Simulation summary

Zn2SnS4 (I-4)
functional: WC
volume: 22 Å³ per atom

Rh₄Sn₃Pb₅ intermetallic (P4̄3m), uniaxially strained by +1.2% along [110]
functional: DFT-PBEsol
lowest optical phonon at the zone centre (negative if imaginary): 47.61 cm⁻¹

calcium selenide (CaSe₃) (Pc)
functional: DFT-PBEsol
density: 4.641 g/cm³
mean distance to the nearest neighbour: 2.545 Å
lattice constant a: 5.070 Å
lattice constant b: 7.074 Å
lattice constant c: 7.107 Å
β of the conventional cell: 129.0 °

Ti₂NbGeSi₅ (C2)
functional: PET-MAD-S 1.6 (machine-learned potential)
shear modulus (Hill average): 119.3 GPa
Young's modulus (Hill average): 278.8 GPa
Poisson's ratio (Hill average): 0.168
longitudinal speed of sound in a polycrystal: 7.620 km/s
transverse speed of sound in a polycrystal: 4.813 km/s
elastic Debye temperature: 648.2 K

Hf₂Au₃Rh intermetallic (P4mm)
functional: AM05
density of states within about 0.2 eV of the Fermi level: 0.463 states/eV per atom

Y3BiS4Se2 (Pm)
functional: rVV10
energy of formation: -1.7 eV per atom

copper cobalt sulfide (CuCoS₂) (P2₁/m)
functional: DFT-PBEsol
shear modulus (Hill average): 34.52 GPa
Young's modulus (Hill average): 94.36 GPa
highest zone-centre vibration of the computed cell: 433.3 cm⁻¹
Poisson's ratio (Hill average): 0.367
longitudinal speed of sound in a polycrystal: 5.732 km/s
transverse speed of sound in a polycrystal: 2.629 km/s

La2LiCuSi2 (P-6m2)
functional: HSEsol+SOC
volume: 22 Å³ per atom

Bi3SbS4Br4 (P1)
functional: SevenNet-0+D3(BJ) (machine-learned potential)
lowest optical phonon at the zone centre (negative if imaginary): 30.53 cm⁻¹

magnesium copper gallium selenide (Mg₂CuGaSe₄) (I4̄2m), uniaxially strained by +0.8% along [110]
functional: DFT-PBEsol
remark: doubtful
static permittivity: 10

thallium gold iodide (TlAuI₂) (C2/m), uniaxially strained by +0.5% along [001]
functional: DFT (r2SCAN)
remark: doubtful: two programs disagree under PBEsol
lattice constant a: 9.425 Å

K2AgCuTe2 (P-6m2)
functional: PBEsol+D3(BJ)
remark: doubtful: it relaxed to a cell whose proportions differ from the given one's by over 8%
energy of formation: -0.5 eV per atom

vanadium molybdenum oxide (VMoO₂) (R3̄m)
functional: hybrid DFT (HSE06)
volume: 10 Å³ per atom

Pb₂GeSn (Pmm2)
functional: hybrid DFT (HSE06)
calculated band gap: 0.0 eV

sodium silver gallium telluride (NaAgGa₂Te₄) (I4̄), -1.5% equibiaxial strain in (001)
functional: DFT (r2SCAN)
volume: 32 Å³ per atom

SnGe₃Si₆ (I4̄m2)
functional: PET-MAD-S 1.6 (machine-learned potential)
lowest optical phonon at the zone centre (negative if imaginary): 67.53 cm⁻¹

CaLaSi2 (Pmc21)
functional: DFT-PBEsol
density of states within about 0.2 eV of the Fermi level: 0.718 states/eV per atom
shear modulus (Hill average): 43.41 GPa
Young's modulus (Hill average): 107.1 GPa
Poisson's ratio (Hill average): 0.234
longitudinal speed of sound in a polycrystal: 5.528 km/s
transverse speed of sound in a polycrystal: 3.258 km/s

W₄Nb₇Mo intermetallic (I4/mmm)
functional: DFT (LDA)
density of states within about 0.4 eV of the Fermi level: 0.799 states/eV per atom

AlB3N4 (P-4m2)
functional: DFT (r2SCAN)
lattice constant a: 2.671 Å
lattice constant c: 7.766 Å
density: 3.461 g/cm³
mean distance to the nearest neighbour: 1.626 Å
shortest distance from B to its first shell of neighbours: 1.598 Å
longest distance from B to its first shell of neighbours: 1.606 Å

YCd₂AsO₆ (R3)
functional: DFT-PBEsol
mean electron mass: 0.28 electron masses

magnesium zinc telluride (MgZn₃Te₄) (P3m1)
functional: BLYP
calculated band gap: 0.9 eV
observed: MgZn3Te4 (alloy, F-43m): band gap = 2.4 eV (UV-vis-NIR transmittance)

Mg2V2IBr7 (Cm)
functional: r²SCAN+D3(BJ)
remark: not the ground state
energy of formation: -1.6 eV per atom

lanthanum ruthenium carbide (LaRuC₂) (Amm2), fixed LaCoC₂ cell
functional: DFT (LDA)
density of states within about 0.2 eV of the Fermi level: 0.432 states/eV per atom
mean Fermi velocity: 3.976 10⁵ m/s

RbHgGaF6 (P312)
functional: hybrid DFT (HSE06)
calculated smallest direct gap: 5.177 eV